According to HSE06, Ba2 Bi1 La1 O6 (R$\bar{3}$) has a calculated smallest direct gap of 3.81 eV. In experiments on Ba2 Bi1 La1 O6 (monoclinic double perovskite, C2/m), the optical gap is 1.77 eV (powder, diffuse reflectance).
According to r2SCAN+rVV10, KOH·5H2O (P1) has a calculated smallest direct gap of 4.95 eV.
According to HSE06, Br1 H1 O1 Sn1 (C2/m) has a calculated smallest direct gap of 2.84 eV.
At the HSE06 level, KBa2LaS4 (Cmmm) shows a calculated smallest direct gap of 3.28 eV.
At the HSE06 level, Mn2 Na1 O1 P1 (P4mm) shows a calculated smallest direct gap of 0.82 eV.
At the HSE06 level, K2 S9 Si4 (P1) shows a calculated smallest direct gap of 3.65 eV.
At the HSE06 level, Pb7As6O21Cl2 (P63/m) shows a calculated smallest direct gap of 4.01 eV.
According to HSE06, Cs2CdBr4 (I4/mmm) has a calculated smallest direct gap of 3.87 eV.
According to HSE06, La2MgZrO6 (R-3) has a calculated smallest direct gap of 6.08 eV.
According to r2SCAN+U, vanadium sesquioxide (C2/m) has a calculated smallest direct gap of 0.57 eV. As measured, V2O3 (C2/c) has a band gap of 0.6 eV (at an unstated temperature).
At the HSE06 level, Cs1 F7 Y2 (Cmmm) shows a calculated smallest direct gap of 8.94 eV.
According to HSE06, At2 Cs1 Rb1 (R$\bar{3}$m) has a calculated smallest direct gap of 3.96 eV.
At the HSE06 level, La2 Sn1 Te3 (P$\bar{4}$m2) shows a calculated smallest direct gap of 0.47 eV.
According to HSE06, CsNiCl3-type cesium cadmium bromide has a calculated smallest direct gap of 4.17 eV, a crystallographic density D$_x$ of 4.38 g/cm^3 and an energy above the convex hull of competing phases of -5 meV per atom. In the lab, it shows an optical gap of 4.1 eV (experimental value quoted from earlier work) and a density of 4.77 g/cm³ (hexagonal).
At the HSE06 level, F6 Hf1 Hg2 (C2/c) shows a calculated smallest direct gap of 3.35 eV.
At the HSE06 level, CsSrI3 (Cmcm) shows a calculated smallest direct gap of 4.89 eV.
At the r2SCAN+U level, YbCrTeO6 (P-31c) shows a calculated smallest direct gap of 0.38 eV.
According to HSE06, Ga1 Lu1 O5 Sr2 (Ima2) has a calculated smallest direct gap of 3.77 eV.
According to r²SCAN, As1 Ca4 O1 Sb1 (I4mm) has a calculated smallest direct gap of 1.69 eV.
According to HSE06, Al1 Bi2 Cl5 S2 (P$\bar{1}$) has a calculated smallest direct gap of 2.85 eV.
At the HSE06 level, scheelite LiErF$_4$ (remark: 4f levels left out) shows a calculated smallest direct gap of 10.42 eV.
At the HSE06 level, Cs2 S3 Ti1 (Cmcm) shows a calculated smallest direct gap of 2.32 eV.
At the r2SCAN+U+rVV10 level, Cl9 Li7 O2 V2 (Immm) shows a calculated smallest direct gap of 1.71 eV.
At the HSE06 level, cesium hexachlorotantalate (P312) shows a calculated smallest direct gap of 4.22 eV.